Computed values

| Crystal | Symmetry | System | Method | Remark | Result | expt. |
|---|---|---|---|---|---|---|
| hexagonal MoN2Ti | P-6m2 | (11-20) facet, 4.3 Å film | DFT-PBEsol | - | average distance from each atom to its closest neighbor 1.963 Å; separation of the film's two opposite outermost atomic planes 2.773 Å; shortest nearest-neighbor distance 1.923 Å | - |
| tetragonal LaRhSi3 | I4mm | (100) facet, 6.4 Å film | rev-vdW-DF2 | doubtful: the k-mesh, or the interpolation on it, may be too coarse | DOS within ~0.2 eV of EF 0.399 states/eV per atom | - |
| hexagonal N3NbTa2 | P-62c | - | DFT-r2SCAN | - | lattice parameter a 5.215 Å; c 5.827 Å | - |
| MoTe4Ti | - | isolated sheet | DFT-PBEsol | - | lattice parameter a 3.270 Å; b lattice parameter 6.424 Å; thickness t measured between outermost atomic centres 4.176 Å | - |
| B2 RuAl | Pm-3m | - | DFT-PBE | doubtful: it includes the strain energy of another functional's geometry | formation enthalpy -0.64 eV per atom | formation enthalpy = -124 kJ/mol (give or take 0.017, by direct synthesis calorimetry) |
| cubic indium monoarsenide | F-43m | neutral F in an interstitial position (F_i), 32-atom cell | HSE06+D3(BJ) | - | maximum local spin moment 0.111 Bohr magnetons | - |
| tetragonal BiCs5Sb2Sr2 | I4mm | (100) facet, 12.0 Å film | DFT-PBE | - | surface formation energy 0.21 J/m² | - |
| triclinic As2In3Sb | P1 | neutral In vacancy (V_In) (site 5 of 6), 24-atom cell | DFT-HSE06 | - | calculated ε(lowest unoccupied) − ε(highest occupied) 0.000 eV; net μ_spin per cell 1 Bohr magnetons; maximum local spin moment 0.210 Bohr magnetons | - |
| orthorhombic Si4TiV | F222 | (110) facet, 8.1 Å film | DFT-PBEsol | - | DOS within ~0.2 eV of EF 0.641 states/eV per atom | - |
| rhombohedral GeSb2Se2Te2 | R3m | neutral antisite Ge on the Sb sublattice (Ge_Sb) (next to 3 Sb and 3 Te), 28-atom cell | rev-vdW-DF2 | - | calculated ε(lowest unoccupied) − ε(highest occupied) 0.000 eV | - |
| tetragonal As2BaCuZn | I-4m2 | substitutional Sr impurity at the Ba site (Sr_Ba), 1 in 5 | DFT-PBE | - | lattice parameter a 4.151 Å; c 12.71 Å; ⟨dNN⟩ (dopant site, 20-fold coordination) 3.704 Å; per-atom volume change ΔV/V0 -1.166 % | - |
| tetragonal anhydrous lithium hydroxide (LiOH) | P4/nmm | isolated sheet, 2 layers | DFT (LDA) | - | electron affinity 1.21 eV | - |
| PbFCl-type BaFI | - | substitutional Te impurity at the I site (Te_I), 1 in 8 | DFT-PBE | - | lattice parameter a 4.635 Å; ⟨dNN⟩ (dopant site, 18-fold coordination) 4.047 Å; per-atom volume change ΔV/V0 0.094 % | - |
| orthorhombic AgAsIP | Pmm2 | - | DFT-PBEsol | - | formation enthalpy 0.23 eV per atom | - |
| rhombohedral SSeW | R3m | isolated sheet, 1 layer | HSE06@PBE | - | calculated bandgap 2.37 eV | SSeW (R3m): optical gap = 1.84 eV (film, 1 layer, photoluminescence band centre) |
| rhombohedral AlBN2 | R3m | (11-20) facet, 14.2 Å film | DFT-PBEsol | - | average distance from each atom to its closest neighbor 1.581 Å; separation of the film's two opposite outermost atomic planes 13.68 Å; shortest nearest-neighbor distance 1.452 Å | - |
| monoclinic CdSb4 | P21/c | (001) facet, 9.1 Å film | RPBE | - | calculated bandgap 0.00 eV | - |
| orthorhombic O8PbSn3 | Cmmm | neutral Sn vacancy (V_Sn) (site 2 of 2), 24-atom cell | PBE+D3(BJ) | - | net μ_spin per cell 4 Bohr magnetons; maximum local spin moment 0.595 Bohr magnetons | - |
| hexagonal scandium oxysulphide (Sc2O2S) | P63/mmc | neutral Sc vacancy (V_Sc), 30-atom cell | DFT-PBEsol | doubtful | net μ_spin per cell 0.920 Bohr magnetons | - |
| orthorhombic TaTiW2 | Cmm2 | - | SevenNet-0 (machine-learned potential) | - | Hill shear modulus 29.86 GPa; modulus of elasticity (Hill average) 85.37 GPa; Poisson's ratio νH in the Hill approximation 0.430; isotropic aggregate VP 4.040 km s⁻¹; shear sound speed (polycrystalline) 1.419 km s⁻¹; Debye characteristic temperature from elastic data 187.9 K | - |
| cubic ordered GaSb0.75P0.25 | P-43m | - | DFT-PBEsol | doubtful | DOS within ~0.4 eV of EF 0.045 states/eV per atom | - |
| rhombohedral lithium hexafluoroaurate (LiAuF6) | R-3 | (10-10) facet, 5.8 Å film | DFT-PBE | - | calculated Eg (direct) 0.542 eV | - |
| hexagonal ordered FeSe0.5Te0.5 | P-6m2 | - | PW91 | - | calculated bandgap 0.00 eV | - |
| TiNbGe4 | C2 | - | DFT-PBE | - | lattice parameter a 3.711 Å; b lattice parameter 14.39 Å; c 3.749 Å | - |